DFT results

## monoclinic Mo4SSeTe6 (space group Pm), Bi-for-Mo substitution (site 1 of 4), site fraction 1/8
MACE-MPA-0 (machine-learned potential) results
remark: doubtful: it includes the strain energy of another functional's geometry
substitution energy E_sub: 3.0 eV

## orthorhombic Ag2CuSn (100) (space group Pmn21), 9.2 Å slab
LDA results
workfunction: 4.8 eV

## beta-InSe (space group P63/mmc), sheet, 3 layers
HSE06@PBE results
computed bandgap: 1.4 eV
observed: bulk InSe (P63/mmc): band gap = 1.27 eV (300 K, optical absorption)

## CoFe, (010) thin film, roughly 10 Å in thickness, a {110} face of the cubic parent, outermost iron substituted with ruthenium
optB88-vdW results
net spin moment: 1.8 Bohr magnetons per atom